Simulation summary

PBEsol gives In3 S1 (R3̄m, no. 166) an atomic volume of 25 A^3/atom. PBEsol gives Ag1 Cd2 Ga1 Se4 (I4̄2m, no. 121) an atomic volume of 26 A^3/atom. r2SCAN gives Mg1 Ni6 P4 (P6̄m2, no. 187) an atomic volume of 12 A^3/atom. EAM (force field) predicts that Co1 Fe5 Ni5 Pt1 (Cm, no. 8) has an atomic volume of 11 A^3/atom. PET-OMat-S (machine-learned potential) gives Cu1 Ni1 (C2/m, no. 12) an atomic volume of 11 A^3/atom. r2SCAN gives A15 Nb3Ge (Pm-3n) an atomic volume of 17 A^3/atom. When Nb3Ge (Pm-3n) is measured, the volume is 17.25 Å³/atom (diffraction). r2SCAN predicts that Ba1 In4 Ir1 Rh2 (C2/m, no. 12) has an atomic volume of 23 A^3/atom. r2SCAN gives In2 Ir1 (Fm3̄m, no. 225) an atomic volume of 21 A^3/atom. HSE06+D3 predicts that ZrSe2 (P63mc) has an atomic volume of 26 A^3/atom. r2SCAN gives H4 K4 S3 Se1 (P1, no. 1) an atomic volume of 32 A^3/atom. PBEsol predicts that C5 Ta3 Ti1 V1 (I4mm, no. 107) has an atomic volume of 10 A^3/atom. r2SCAN predicts that Ga1 Nb4 Sb2 (I4/mcm, no. 140) has an atomic volume of 20 A^3/atom. PET-OMat-S (machine-learned potential) predicts that Cu1 Ge2 Pd8 (Immm, no. 71) has an atomic volume of 15 A^3/atom. r2SCAN gives As2 Ni1 Sr1 Ta1 (F222, no. 22) an atomic volume of 21 A^3/atom. PBEsol predicts that silver nickel oxide (AgNiO₂) (C2/m, no. 12) has an atomic volume of 11 A^3/atom. In the lab, AgNiO2 (R-3m) shows a volume of 11.45 Å³/atom (diffraction). EAM (force field) gives elemental silver (Ag) (Cmcm, no. 63) an atomic volume of 17 A^3/atom. Measurements on Ag (Fm-3m) find a volume of 16.87 Å³/atom (diffraction).